First-principles data

Zn4TaNbO9 in P3c1
functional: PET-OMat-S (machine-learned potential)
cell volume per atom: 11.4 Å3/atom

Rb4SiO4 in P-1, -3% uniaxial strain along [100]
functional: DFT (r2SCAN)
cell volume per atom: 19.8 Å3/atom

YbMn2Ge2 in I4/mmm
functional: DFT-PBEsol
remark: not the ground state
cell volume per atom: 16.1 Å3/atom
expt.: volume = 17.89 Å³/atom (diffraction)

ScPt5Sb in P4/mmm, +1.2% uniaxial strain along [100]
functional: DFT-PBEsol
cell volume per atom: 17.1 Å3/atom

Ag2CoGeSe4 in Pmn21, spins parallel
functional: DFT (r2SCAN)
cell volume per atom: 24.4 Å3/atom

IrAu5 in C2/m
functional: N12
cell volume per atom: 16.8 Å3/atom

RhPt5 in P4/mmm, +3% biaxial strain in the (001) plane
functional: DFT-PBEsol
cell volume per atom: 15.1 Å3/atom

C3H5AuClN in P21/m, at 1 GPa
functional: MACE-MPA-0+D3(BJ) (machine-learned potential)
cell volume per atom: 12.2 Å3/atom

InGaSe2 in P3m1
functional: DFT (LDA)
cell volume per atom: 26.2 Å3/atom

KSbI4 in C2/m, -0.75% biaxial strain in the (100) plane
functional: r²SCAN+D3(BJ)
cell volume per atom: 42.6 Å3/atom

Sn2Cd2SeTe3 in I4/mmm
functional: DFT (r2SCAN)
cell volume per atom: 28.9 Å3/atom

CS2 in Cmce, -0.8% biaxial strain in the (001) plane
functional: PET-OMat-S+D3(BJ) (machine-learned potential)
cell volume per atom: 25.6 Å3/atom

Y9ZnGa2 in Cmmm
functional: SevenNet-0 (machine-learned potential)
cell volume per atom: 28.2 Å3/atom

LiCd2GaTe4 in I-42m
functional: vdW-DF-C09
cell volume per atom: 32.5 Å3/atom

CuSnBiSb in Pm
functional: MACE-MPA-0 (machine-learned potential)
cell volume per atom: 31.7 Å3/atom

CaZnPH in R-3m
functional: MACE-MPA-0+D3(BJ) (machine-learned potential)
cell volume per atom: 16.2 Å3/atom

CrMg3 in I4/mmm
functional: HISS
cell volume per atom: 21.5 Å3/atom

Ga2TeSe in P3m1
functional: PET-OMat-S+D3(BJ) (machine-learned potential)
cell volume per atom: 27.1 Å3/atom

BaIrPb in P4/nmm, at 2 GPa
functional: optB86b-vdW
cell volume per atom: 27.5 Å3/atom

AgCd2GaS4 in Pmn21
functional: DFT (r2SCAN)
cell volume per atom: 23.5 Å3/atom
expt.: volume = 23.30 Å³/atom (293 K, diffraction)

CsYHgSe3 in Cmcm
functional: DFT (r2SCAN)
cell volume per atom: 32.0 Å3/atom
expt.: volume = 30.65 Å³/atom (153 K, diffraction)

Ti3Co2PtSi3 in Cm, +2% uniaxial strain along [001]
functional: DFT (r2SCAN)
cell volume per atom: 14.9 Å3/atom

CrSi in P213, +1.5% biaxial strain in the (110) plane
functional: PET-OMat-S (machine-learned potential)
cell volume per atom: 12.3 Å3/atom
expt.: unstrained CrSi (P213): volume = 12.33 Å³/atom (diffraction)

Mo2NiCuAl4 in Amm2
functional: EAM (force field)
remark: doubtful: it relaxed to a cell whose proportions differ from the given one's by over 8%
cell volume per atom: 15.5 Å3/atom

Na3TeF in Pm-3m, +1.5% biaxial strain in the (001) plane
functional: revTPSS
cell volume per atom: 21.1 Å3/atom

Si3GeC4 in Cm, Cm order with 33% unlike pairs
functional: GFN1-xTB (tight binding)
cell volume per atom: 11.5 Å3/atom

MnPt3O8 in R-3m
functional: rev-vdW-DF2
cell volume per atom: 11.8 Å3/atom

Zr4PtCu in I422
functional: DFT-PBEsol
cell volume per atom: 19.0 Å3/atom

HfPtGe in Pnma
functional: vdW-DF2
cell volume per atom: 18.5 Å3/atom

LuPd3Au in P1, P1 order with 44% unlike pairs
functional: PET-OMAD-S (machine-learned potential)
cell volume per atom: 16.6 Å3/atom

ZrTiO4 in I41md, at 12 GPa
functional: revTPSS
cell volume per atom: 11.2 Å3/atom

BaAgPO4 in P-42c
functional: DFT-PBEsol
cell volume per atom: 19.2 Å3/atom